Simulation summary

Compound; Symmetry; Case; Theory; Volume [Å³ per atom]; measured
rhombohedral SiC; R-3m; -; LDA; 10.8; SiC (R3m): volume 10.33 Å³/atom (diffraction)
cubic Li-Au compound Li3Au; Fm-3m; -; r²SCAN; 15.3; volume 15.64 Å³/atom (diffraction)
cubic Ag-Pt compound AgPt7; Fm-3m; -; PET-OMat-S (machine-learned potential); 15.7; -
trigonal In2Ga4As5Sb; P3m1; under uniaxial strain of +1% in the [11-20] direction; PET-OMat-S (machine-learned potential); 26.9; -
ZrSiO4; Cmmm; at 3 GPa; GGA-PBEsol; 10.2; ZrSiO4 (I41/amd) at ambient pressure: volume 10.94 Å³/atom (diffraction)
orthorhombic Zr3HfO8 (zirconium hafnium oxide); Amm2; -; GGA-PBEsol; 11.0; -
TaNiAl2; I4/mmm; -; GGA-PBEsol; 14.4; -
orthorhombic Ge3Si7; Imm2; external pressure of 4 GPa; PET-MAD-S 1.6 (machine-learned potential); 20.0; -
aphthitalite (K3NaS2O8); -; biaxially strained by -1.2% in the (10-10) plane; GGA-PBEsol; 14.3; unstrained K3NaS2O8 (P-3m1): volume 14.59 Å³/atom (diffraction)
4H-ZnSe; P63mc; biaxially strained by +3.6% in the (0001) plane; SevenNet-0 (machine-learned potential); 24.8; unstrained ZnSe (F-43m): volume 22.76 Å³/atom (diffraction)
monoclinic Ag2In2Si (silver indium silicide); Cm; external pressure of 16 GPa; LDA; 16.5; -
monoclinic Sr2ZnWO6; -; under uniaxial strain of -0.75% in the [010] direction; GGA-PBEsol; 12.4; unstrained Sr2ZnWO6 (P21/c): volume 12.52 Å³/atom (diffraction)
tetragonal Pt8Bi2Te (platinum bismuth telluride); P4/mmm; external pressure of 4.5 GPa; GGA-PBEsol; 17.6; -
AuBr; P42/ncm; +2% uniaxial strain along [100]; PET-OMat-S+D3(BJ) (machine-learned potential); 27.3; unstrained AuBr (P42/ncm): volume 28.02 Å³/atom (diffraction)
LaLuO3; P3m1; -; GGA-PBE; 14.7; -
Ga2AlN3; P63mc; -; PBEsol+D3(BJ); 10.9; -
trigonal Cu3In2AlO6 (copper indium aluminum oxide); P-3m1; biaxially strained by +0.5% in the (10-10) plane; SevenNet-l3i5 (machine-learned potential); 12.9; -
orthorhombic VWSi4 (vanadium tungsten silicide); Cmmm; -; r²SCAN; 13.0; -
trigonal LiMn6Ag2F18 (lithium manganese silver fluoride); P321; -; PBE+U; 13.1; -
monoclinic TaTi2SnSe8 (tantalum titanium tin selenide); P2/m; external pressure of 4 GPa; r2SCAN+D3(BJ); 21.5; -
orthorhombic SnO (tin oxide); Cmce; initial space group Cmc21; r2SCAN+D3(BJ); 17.8; SnO (P4/nmm): volume 17.46 Å³/atom (diffraction)
monoclinic In2GaAlSb4 (indium gallium aluminum antimonide); Cm; -; GGA-PBE; 33.2; -
tetragonal Mn-Au compound MnAu2; I4/mmm; biaxially strained by -1.5% in the (001) plane; MACE-MPA-0 (machine-learned potential); 17.0; -
Ti3V2N5; R-3m; +3% uniaxial strain along [0001]; GFN1-xTB (tight binding); 8.5; -